Simulation summary

1. Ti3Pt12Cu (P4/mmm, #123): GGA-PBEsol lowest zone-center optical phonon frequency (negative if imaginary) 52.41 1/cm
2. CoRu3Cu4 (P4mm, #99): r²SCAN formation energy 0.19 eV/atom
3. TiNbRh6In4 (Cmmm, #65): GGA-PBEsol lowest zone-center optical phonon frequency (negative if imaginary) 54.41 1/cm
4. Sr2ZrPtO6 (I4/m, #87): r²SCAN formation energy -2.72 eV/atom
5. Cd3Hg2ZnS6 (P3m1): MACE-MPA-0 (machine-learned potential) Voigt–Reuss–Hill shear modulus 15.95 GPa, VRH-averaged elastic modulus E 43.34 GPa, C11 70.92 GPa, C12 42.72 GPa, C13 35.43 GPa, C33 93.73 GPa
6. VCr2GaB4 (Pmmm, #47): r²SCAN D_calc 6.359 g cm⁻³, avg. NN distance rNN 1.960 Å, a-axis length 2.944 Å, lattice parameter b 2.955 Å
7. hcp nickel: GGA-PBEsol atomic volume 10.4 A^3/atom [lab value: Ni (Fm-3m): volume 10.94 Å³/atom (diffraction)]
8. Hf2NbB6 (P6/mmm, #191): GGA-PBEsol C33 448.9 GPa, C44 261.8 GPa, Poisson's ratio from the Hill-averaged bulk and shear moduli 0.170, longitudinal sound speed in the polycrystalline material 7.696 km/s, polycrystalline transverse sound velocity 4.855 km/s, Debye temperature from elastic constants 750.2 K
9. C18H12N2Se2 (P-1, #2), at 2 GPa: HSE06+D3(BJ) electronic DOS in a window of about ±0.4 eV centered on the Fermi energy 0.046 states/eV per atom
10. Pt2Co4Pd (R3m, #160): PBEsol+DMFT max. long-lived d moment (PM state) 1.534 Bohr magnetons, instantaneous d-shell moment (maximum over sites) 1.867 Bohr magnetons, quasiparticle mass renormalisation 3.121
11. BaVI4 (P2/m, #10), spins parallel: TPSSh largest atomic spin magnetic moment 2.652 Bohr magnetons
12. Ag4CuIn5 (P3m1, #156): PET-OMat-S (machine-learned potential) atomic volume 21.0 A^3/atom